Calculated properties

We ran r2SCAN+U on Co₃MnO₄ (Cmmm, no. 65) and found that its crystallographic density D_x is 6.16 g/cm^3 and its formation energy with respect to competing phases is 12 meV per atom.
In the lab, Cr2O3 (corundum, R-3c) shows a smallest direct gap of 3.2 eV (film, 300 K, UV-Vis-IR absorption). We ran r2SCAN+U on bixbyite-type Cr₂O₃ and found that its theoretical direct gap E_g^dir is 1.88 eV.
When CaLiN₂Sc (Cmc2₁, no. 36) is calculated with r2SCAN+rVV10, the crystallographic density D_x is 3.02 g/cm^3 and the cohesive energy per atom is 4.76 eV atom⁻¹.
We ran r2SCAN on Ta2BP (P63/mmc) and found that its crystallographic density D_x is 12.00 g/cm^3, its cohesive energy per atom is 7.31 eV atom⁻¹ and its DOS at the Fermi level is 0.208 per eV per atom.
When Br₅LiSn₂ (C2/c, no. 15) is calculated with r2SCAN+rVV10, the average volume per atom is 27.9 Å^3/atom.
When Br₆OSW (P1, no. 1) is calculated with r2SCAN+rVV10, the net spin moment is 0.00 μ_B/atom.
We ran r2SCAN+rVV10 on Na₂S₄SnSr (I-42m, no. 121) and found that its E_form is -1.35 eV atom⁻¹.
We ran r2SCAN on Li₂NbO₆Sb (P-1, no. 2) and found that its formation energy with respect to competing phases is 32 meV per atom.
We ran r2SCAN+rVV10 on CaCl₄Cs₂ (I4/mmm, no. 139) (remark: without LO-TO splitting) and found that its highest phonon wavenumber at q = 0 (without LO–TO splitting) is 301 cm-1.
We ran r2SCAN+rVV10 on BIO₃Pb₂ (P321, no. 150) and found that its average volume per atom is 22.2 Å^3/atom.
When CsF₆Pa (R-3, no. 148) is calculated with r2SCAN+rVV10, the crystallographic density D_x is 5.45 g/cm^3, the formation energy with respect to competing phases is -4 meV per atom and the cohesive energy per atom is 5.51 eV atom⁻¹.
When LiPd₂Si₂ (I4/mmm, no. 139) is calculated with PET-OMAD, Reuss's bound at 300 K (on a structure that the potential relaxed and DFT didn't), the MLIP-predicted bulk modulus (Reuss average) at 300 K is 83 GPa.